First-principles data

## AlN in F-43m, #216, uniaxially strained by -1% along [110]
HSEsol results
volume: 10.2 Å³ per atom
experiment: unstrained AlN (P63mc): volume = 10.43 Å³/atom (diffraction)

## BrCsI2 in R-3m, #166
TPSS results
volume: 51.4 Å³ per atom

## RbKCa2As2 in P4mm
rSCAN results
volume: 34.3 Å³ per atom

## Ni3Si3Ti2Zr in P3m1, #156, (0001) in-plane biaxial strain of +3%
DFT-PBEsol results
volume: 15.2 Å³ per atom

## Na2Rb2SeTe in P4mm, #99
PET-OMat-S (machine-learned potential) results
volume: 35.3 Å³ per atom

## GeLi2Se3 in Imm2, #44
DFT-PBEsol results
volume: 23.2 Å³ per atom

## F5V in Cc, #9
rVV10 results
remark: doubtful: two programs disagree under rVV10
volume: 14.1 Å³ per atom
experiment: F5V (Pnma): volume = 14.16 Å³/atom (diffraction)

## Pt2Mo-type MoNi2 in Immm
GAM results
volume: 12.3 Å³ per atom

## AlC4Hf2Nb in Pmmm, #47
PET-OMAD-S (machine-learned potential) results
volume: 11.4 Å³ per atom

## CuPt-ordered AlInP2 in R3m, #160, at a pressure of 4 GPa
DFT-r2SCAN results
volume: 21.9 Å³ per atom

## NiV5 in P-1, #2
DFT-r2SCAN results
volume: 12.7 Å³ per atom

## YRhBC in P4/nmm
DFT-HSE06 results
volume: 13.1 Å³ per atom

## C3HfTi5 in P31m, #157
HSEsol results
volume: 13.4 Å³ per atom

## InS3Sb in C2/m, #12, (100) in-plane biaxial strain of -0.5%
PET-MAD-S 1.6+D3(BJ) (machine-learned potential) results
volume: 23.9 Å³ per atom

## AsAu2S4Sb in P1, #1, (010) in-plane biaxial strain of -1%
DFT-r2SCAN results
volume: 26.1 Å³ per atom

## ClSbSe in Cmc2_1, #36
BEEF-vdW results
volume: 31.1 Å³ per atom

## ScTi2N3 in Immm
AM05 results
volume: 9.8 Å³ per atom

## Al6CaCu in P4/mmm, #123
MACE-MPA-0 (machine-learned potential) results
volume: 18.9 Å³ per atom

## YCu2Si2 in I4/mmm
DFT-HSE06 results
volume: 15.7 Å³ per atom

## Br3OW in C2/m, #12, uniaxially strained by +2% along [100]
vdW-DF-cx results
volume: 24.9 Å³ per atom

## B8 AlAs, (0001) in-plane biaxial strain of -1.2%
DFT-PBEsol results
volume: 17.8 Å³ per atom
experiment: unstrained AlAs (F-43m): volume = 22.67 Å³/atom (diffraction)

## CHf2N3V2 in Cmmm, #65
DFT-PBEsol results
volume: 10.3 Å³ per atom

## Ca2Se3 in I4_1md, #109
DFT-PBEsol results
volume: 23.7 Å³ per atom

## SSeTe2Zn4 in I-42m, #121
DFT-r2SCAN results
volume: 24.7 Å³ per atom